First-principles data

(10-12)-oriented Ti9C4O2 surface (P-3c1) by r2SCAN -> specific surface energy 2.16 J/m²
CoPt (P6_3/mmc) by r2SCAN -> magnetic moment 1.23 μ_B/atom [observed: CoPt (tetragonal, P4/mmm): saturation moment per atom 1.18 μB (low temperature)]
Na2Se2O5 (P2_1/m) by HSE06 -> calculated VBM–CBM gap 4.00 eV
Pd3Au2Hg2Cd4 (Cmmm) by PBEsol -> magnetic moment 0.00 μ_B/atom
ReRh (Pnma) by phonons alone in r²SCAN, at 300 K -> electron MFP at 300 K from r²SCAN 7.4 nm
Sn3V4O16 (C2/m) by HSE06 -> calculated VBM–CBM gap 4.35 eV
Gd2O2(SeO4) (C2/c) by r2SCAN -> crystallographic density Dx 7.04 g/cc, formation energy with respect to competing phases -65 meV per atom, cohesive energy per atom 5.56 eV atom⁻¹
CuNi2(PO4)2 (P2_1/c) by r²SCAN+U+rVV10 -> crystallographic density Dx 4.41 g/cc, formation energy with respect to competing phases 1 meV per atom
Hf8Ti24CuC20S16 (P-3m1) by r2SCAN -> magnetic moment 0.00 μ_B/atom
Tl2Ge2O7 (C2/m) by r2SCAN -> crystallographic density Dx 7.27 g/cc, formation energy with respect to competing phases 27 meV per atom, cohesive energy per atom 4.22 eV atom⁻¹
(21-31)-oriented MnFe3Si4 surface (R3) by r2SCAN -> specific surface energy 2.14 J/m²
Zn24Se6S17 (Pm) by r2SCAN -> V/N 20.3 Å^3/atom
(0 0 1)-oriented MoGeSb surface (P4/nmm) by PBEsol -> WF 4.68 eV
SrLaBiTe (P4/mmm) by r²SCAN+rVV10 (remark: without spin-orbit coupling) -> calculated VBM–CBM gap 0.17 eV
(1 1 2)-oriented Fe6CoGe surface (P4/mmm) by r2SCAN -> WF 4.73 eV
(2 0 1)-oriented monoclinic barium bismuth oxide surface (C2/m) by r²SCAN+rVV10 -> specific surface energy 0.79 J/m²
ScMn6Ge6 (P6/mmm) by r2SCAN -> V/N 14.2 Å^3/atom [observed: volume 14.33 Å³/atom (diffraction)]
(1 0 0)-oriented PtCd surface (Pmma) by r2SCAN -> WF 4.72 eV
Sr2ZrMoO6 (P2_1/c) by r2SCAN -> crystallographic density Dx 5.71 g/cc, formation energy with respect to competing phases 28 meV per atom, cohesive energy per atom 6.28 eV atom⁻¹
ScZr3Si4Te4 (P4mm) by r²SCAN+rVV10 -> magnetic moment 0.00 μ_B/atom
Sb(SeO3)F3 (R-3m) by vdW-DF-cx -> V/N 16.4 Å^3/atom
V14Cd3C7 (P-3m1) by PBEsol -> mean surface energy of the equilibrium morphology 0.87 J/m², Wulff area fraction of the main facet family 80 %, equilibrium morphology flatness 7.37, elongation of the equilibrium morphology 1, sphericity of the Wulff shape 0.51, energy of formation for a particle 5 nanometres in size -0.292 eV atom⁻¹
(1 1 3)-oriented ScTiTaOs4Al surface (P4/mmm) by PBEsol -> WF 4.38 eV
Cd2Zn2(SH)S3Br (P2_1/m) by G0W0 from r²SCAN -> calculated direct–fundamental quasiparticle gap difference (G₀W₀, electron–hole interaction neglected) 0.00 eV
RbAlTiO4 (P63) by r²SCAN+rVV10 -> incompressibility 50 GPa
BC35N2 (Cm) by r²SCAN+rVV10 -> crystallographic density Dx 2.27 g/cc, formation energy with respect to competing phases 29 meV per atom, cohesive energy per atom 7.56 eV atom⁻¹, electronic density of states at the Fermi level N(EF) 0.03 per eV per atom
Ag3NbS4 (P-43n) by r²SCAN+rVV10 -> magnetic moment 0.00 μ_B/atom
(0 0 1)-oriented KBaHgS2F surface (Pmmn) by r²SCAN+rVV10 -> specific surface energy 0.25 J/m²
Ti4B2O11 (P2/c) by r2SCAN -> V/N 10.1 Å^3/atom
MnCo (Pm-3m), (210) surface by r2SCAN -> specific surface energy 2.39 J/m²
cesium tetrabromothallate (P2_1/c) by G0W0 from r²SCAN (with r²SCAN's spin-orbit coupling added) -> calculated lowest direct G₀W₀ quasiparticle gap including SOC 3.77 eV, calculated offset of the smallest direct gap above the band gap in G0W0 with SOC 0.00 eV
Gd3SiO5N (Cmc21), (131) surface by r2SCAN (remark: may be polar) -> specific surface energy 1.45 J/m²